Calculated properties

rhombohedral LuSiSe3 in R-3 | HSE | computed bandgap energy: 2.3 eV
orthorhombic MnPdGe in Ima2 | r²SCAN | net magnetic moment μ: 1.3 Bohr magnetons per atom; vs experimental value: MnPdGe (P-62m): net moment 1.17 μB/atom (at 6 K)
orthorhombic Rb2Pt3Te4 in Fddd | r2SCAN+rVV10 | incompressibility: 24 GPa
rhombohedral ordered Sr0.5Ca0.5CO3 in R-3 | r²SCAN | computed lowest direct bandgap: 5.88 eV
tetragonal MgRuO4 in I4_1md | r²SCAN (remark: the magnetic order is undecided) | net magnetic moment μ: 0.3 Bohr magnetons per atom
cubic RbCr2F6 in Fd-3m | GGA-PBE | atomic volume: 16 Å3/atom
hexagonal Li2NiSi3 in P6_3/mmc | r²SCAN | crystal density: 3.28 g/cm3 | energy relative to the most stable decomposition products: -11 meV/atom | cohesive energy of the solid: 3.98 eV/atom | electronic density of states at the Fermi level N(EF): 0.13 per eV per atom
orthorhombic Rb2AuSn in Cmcm | r²SCAN | net magnetic moment μ: 0.0 Bohr magnetons per atom
cubic Rb2TlAlF6 in Fm-3m | r2SCAN0 | atomic volume: 17 Å3/atom
KN3 in P2/m | r²SCAN | atomic volume: 17 Å3/atom; vs experimental value: KN3 (I4/mcm): volume 16.62 Å³/atom (diffraction)
cubic CsMnN2 in Fd-3m | r²SCAN (remark: the magnetic order is undecided) | largest atom-resolved magnetic moment: 0.43 Bohr magnetons | volume magnetization μ0M: 0.00 T | absolute spin polarisation at the Fermi level: 0.0 % | energy of the lowest non-ferromagnetic order relative to the ferromagnetic state: -1.9 meV per magnetic atom
tetragonal BaGa2Se4 in I422 | GGA-PBE | crystal density: 4.70 g/cm3 | energy relative to the most stable decomposition products: 10 meV/atom | cohesive energy of the solid: 3.61 eV/atom; vs experimental value: BaGa2Se4 (SrAl2Se4 type, Cccm): density 4.78 g/cm³ (directly measured density)
monoclinic sodium hexafluoroferrate(III) | r²SCAN (remark: the magnetic order is undecided) | net magnetic moment μ: 0.0 Bohr magnetons per atom
monoclinic HgAl2Te4 in C2/m | r²SCAN | net magnetic moment μ: 0.0 Bohr magnetons per atom
monoclinic Mg3AlN3 in P2/m | r²SCAN | crystal density: 2.86 g/cm3 | energy relative to the most stable decomposition products: 15 meV/atom | cohesive energy of the solid: 4.41 eV/atom; vs experimental value: Mg3AlN3 (hexagonal): density 2.8 g/cm³
trigonal Th3GeO4 in P-3m1 | r²SCAN | atomic volume: 18 Å3/atom
orthorhombic FeSeS in Pca2_1 | r²SCAN | computed lowest direct bandgap: 0.70 eV
rhombohedral Ag2Lu2MgTe5 in R3m | r2SCAN+rVV10 | net magnetic moment μ: 0.0 Bohr magnetons per atom
orthorhombic WMo2Re5 in Cmmm | GGA-PBE | shear elastic modulus: 103 GPa | modulus of elasticity: 278 GPa
MnRuCl6 in R3 | r2SCAN+U+rVV10 | enthalpy of formation: -1.0 eV/atom
cubic double perovskite Sr2CrRuO6 | r²SCAN | crystal density: 6.01 g/cm3 | energy relative to the most stable decomposition products: -49 meV/atom | cohesive energy of the solid: 5.47 eV/atom
cubic yttrium trihydride | GGA-PBE | net magnetic moment μ: 0.0 Bohr magnetons per atom
orthorhombic RhPtIn in Pnma | GGA-PBE | net magnetic moment μ: 0.0 Bohr magnetons per atom
monoclinic Tl2AgSbSe4 in C2/c | r2SCAN+rVV10 | enthalpy of formation: -0.3 eV/atom